DFT results

Compound & Symmetry & System & Method & Remark & Result & lab value \\
\hline
ordered AlP$_{0.75}$As$_{0.25}$ & Amm2 & uniaxially strained by +2.4% along [010] & DFT (r2SCAN) & - & low-frequency dielectric constant 9.8 & - \\
cubic SrF$_2$ & - & +2% (110) biaxial strain & PET-OMat-S (machine-learned potential) & - & lowest zone-center optical phonon frequency (negative if imaginary) 174.6 cm^-1 & - \\
HfZrTaN$_3$ & P3m1 & - & SCAN & - & average DOS within approximately ±0.2 eV of the Fermi level 0.341 states/eV per atom & - \\
NbReS2Se2 & R3m & - & optB88-vdW & - & mean atomic volume 20.0 Å³ per atom & - \\
MnSnCl6 & R3 & - & hybrid DFT (HSE06) & - & net magnetization 0.62 Bohr magnetons per atom & - \\
BaPbTi$_2$O$_6$ & Pmm2 & -3% (001) biaxial strain & DFT (PBEsol) & - & mean atomic volume 13.0 Å³ per atom & - \\
ordered In$_{0.5}$Ga$_{0.5}$Se & P4/mmm & +4.5% (001) biaxial strain & DFT (PBEsol) & doubtful & average band velocity magnitude at E$_F$ 7.731 10⁵ m/s; total energy per atom referenced to zero strain 22.94 meV atom⁻¹ & - \\
ordered GeS$_{0.5}$Se$_{0.5}$ & Pmc2$_1$ & -1.5% (001) biaxial strain & DFT-LDA & - & calculated energy band gap 0.27 eV & unstrained GeS0.5Se0.5 (alloy, Pnma): band gap = 1.28 eV (optical absorption) \\
BaTiO3 & Amm2 & +3% uniaxial strain along [010] & HSEsol & - & calculated energy band gap 3.99 eV & unstrained BaTiO3 (tetragonal, P4mm): band gap = 3.3 eV \\
palmierite-type Sr$_3$V$_2$O$_8$ & - & - & DFT-LDA & - & average high-frequency dielectric constant 3.923; long-wavelength index of refraction (isotropic average) 1.981; birefringence (n$_e$ − n$_o$) 0.011 & - \\
HfZrGe2O8 & C2/m & - & MACE-MPA-0 (machine-learned potential) & - & ΔH$_f$ -2.62 eV per atom & - \\
MoO$_2$ & Fm$\bar{3}$m & - & DFT (PBEsol) & - & lattice constant a 4.900 Å; average of the 8 shortest interatomic distances from the Mo site 2.122 Å & - \\